DFT results

We ran M06-2X on rhombohedral ordered LiMg$_{0.5}$Hg$_{0.5}$F$_{3}$ [R3] and found that its calculated lowest direct bandgap is 8.662 eV.

We ran r2SCAN+D4 on SrSi2-type BaSi$_{2}$ (-1.2% (001) biaxial strain) (remark: doubtful: the gap is so narrow that the bands may be crossed or inverted) and found that its calculated lowest direct bandgap is 0.164 eV. Experiment gives BaSi2 (Pnma) a smallest direct gap of 1.39 eV (film, 500 nm, 295 K, direct absorption edge from photocurrent spectrum).